Computed values

We ran r²SCAN + spin-orbit coupling on orthorhombic AgInSe₂ (remark: The undoped crystal's own electrons and holes change the coefficient by 10 μV/K or more up to 10¹⁸ per cm³ at 600 K and up to 10¹⁹ at 900 K, and the second set's often at heavier doping and lower temperature too. Those values, of which some even have their sign reversed, hang on the gap, and on giving electrons and holes the same relaxation time. r2SCAN usually makes a gap too narrow. HSE06 gives these bands a gap of 0.99 eV) and found that its thermoelectric power of the undoped crystal parallel to the a axis at 300 K is -526 μV K⁻¹, its thermoelectric power of the undoped crystal parallel to the a axis at 600 K is -309 μV K⁻¹, its thermoelectric power of the undoped crystal parallel to the a axis at 900 K is -221 μV K⁻¹, its intrinsic Sbb(300 K) is -728 μV K⁻¹, its intrinsic Sbb(600 K) is -366 μV K⁻¹ and its intrinsic Sbb(900 K) is -251 μV K⁻¹. We ran PBEsol+U on GdNiO2 (space group C2/m) and found that its wavenumber of the most intense infrared band is 288 cm⁻¹, its intensity of the strongest infrared line is 748 km/mol, its sum of infrared (IR) band intensities is 2199 km/mol and its highest infrared-active longitudinal optical mode frequency is 695 cm⁻¹. When Na₅Er₄Si₄O₁₆F (space group I4̄, tetragonal) is calculated with DFT (r2SCAN), the wavenumber of the most intense infrared band is 936 cm⁻¹, the intensity of the strongest infrared line is 2845 km/mol, the sum of infrared (IR) band intensities is 17299 km/mol and the highest infrared-active longitudinal optical mode frequency is 1041 cm⁻¹. When ZnBeS₂ (space group R3m, rhombohedral) (at a temperature of 300 K) is calculated with DFT (r2SCAN), the percentage ratio of third-order to harmonic forces under classical thermal sampling is 17, the percentage contribution of four-phonon processes to the scattering of heat-carrying phonons is 7 and the off-diagonal contribution to lattice thermal conductivity in percent is 0.00. When cubic Zr₂C is calculated with DFT (r2SCAN) (remark: without LO-TO splitting), the highest phonon wavenumber at q = 0 (without LO–TO splitting) is 609 cm⁻¹. When MnFeF₅·2H₂O (space group Imma, orthorhombic) is calculated with r²SCAN+U, the mean atomic volume is 10.6 A^3/atom. Experimentally, it has a volume of 10.21 Å³/atom (diffraction). We ran r²SCAN+rVV10 on YPSe₂S₂ (space group P1̄, triclinic) and found that its centroid of the Y-projected phonon DOS is 139 cm⁻¹, its centroid of the P-projected phonon DOS is 393 cm⁻¹, its centroid of the Se-projected phonon DOS is 143 cm⁻¹ and its centroid of the S-projected phonon DOS is 244 cm⁻¹. When As (space group Cmce, orthorhombic) is calculated with HSE06 + spin-orbit coupling, the thermoelectric power of the undoped crystal parallel to the a axis at 300 K is 119 μV K⁻¹, the thermoelectric power of the undoped crystal parallel to the a axis at 600 K is 83 μV K⁻¹, the thermoelectric power of the undoped crystal parallel to the a axis at 900 K is 38 μV K⁻¹, the intrinsic Sbb(300 K) is -345 μV K⁻¹, the intrinsic Sbb(600 K) is -246 μV K⁻¹ and the intrinsic Sbb(900 K) is -210 μV K⁻¹.